Calculated properties

We ran GGA-PBE on TiTaGe2Si2 (C2) and found that its electronic density of states near the Fermi level (within about 0.2 eV) is 0.283 states/eV per atom. We ran r²SCAN on neutral aluminum on the calcium site in C15 Al₂Ca (24-atom supercell) and found that its average outward movement of the atoms coordinating the defect site is -0.025 Å and its max. displacement of host atoms is 0.111 Å. We ran r2SCAN+D3(BJ) on N substituting for S in 1T-HfS2 (P-3m1) (1 in 18) and found that its unit cell dimension a is 3.616 Å, its unit cell dimension c is 5.763 Å, its average of the 3 shortest interatomic distances from the doping site is 2.041 Å and its ΔV/V (per-atom volumes) is -2.720 %. When KCsNO₈I (I-4m2) is calculated with GGA-PBE (remark: doubtful), the formation energy per atom is -0.34 eV/atom. When the (11-20) surface of Ga2AlAs3 (P3m1) (8.1 Å film) is calculated with SevenNet-l3i5 (machine-learned potential), the γ_surf is 0.59 J m⁻². We ran GGA-PBE on 6H-zinc sulfide(10-10) surface (4.4 Å thick) and found that its mean NN distance is 2.199 Å, its separation of the film's two opposite outermost atomic planes is 3.959 Å and its shortest interatomic distance d_min is 2.084 Å. When Pt₃PdGeSi₃ (Pm) is calculated with PET-OMat-S (machine-learned potential), the highest Γ-point phonon frequency of the simulation cell is 380.4 cm⁻¹ and the Pt₄GeSi₃–Pd₄GeSi₃ mixing energy (Pm endmembers as reference) is -2.405 meV atom⁻¹. We ran GGA-PBE on a carbon atom occupying a nitrogen lattice site (site 1 of 8) in Ge₅HfN₈ (Pm) (1-in-16 replacement) and found that its calculated widest band gap in the vicinity of the Fermi level is 0.639 eV and its calculated HOMO-LUMO energy gap ΔEHL is 0.639 eV. We ran GGA-PBEsol on Ge2Si (C2/m) (under +0.5% of biaxial strain in the (001) plane ({311} on the underlying cubic axes)) and found that its unit cell dimension a is 13.14 Å, its b lattice parameter is 3.986 Å and its unit cell dimension c is 5.576 Å. We ran optB88-vdW on a sheet of PbSi3C3Sn (R3m) (2 layers) and found that its cleavage energy Ecl is 0.49 J m⁻². When ordered InP₀.₅As₀.₅(110) surface (I-42d) (4.3 Å thick) is calculated with r²SCAN, the calculated lowest direct bandgap is 2.055 eV. We ran HSE06@PBE on CdMgSTe (P3m1) and found that its calculated energy band gap is 1.36 eV. When GeSi₃C₃Sn (P3m1) is calculated with PET-OMat-S (machine-learned potential), the mean atomic volume is 14.2 A^3/atom. When ordered Ta₀.₅Nb₀.₅Se₄ (P422) is calculated with AM05, the electronic density of states near the Fermi level (within about 0.4 eV) is 0.268 states/eV per atom. When NiCoTi₂Si₂ (P2₁/m) is calculated with GGA-PBE, the average distance d_avg from Co to the 4 nearest atoms is 2.301 Å. When cobalt carbonate (R-3c) is calculated with GGA-PBE, the unit cell dimension a is 4.688 Å and the unit cell dimension c is 15.02 Å. Experimentally, it has a = 4.662, c = 14.955 Å (powder, X-ray diffraction).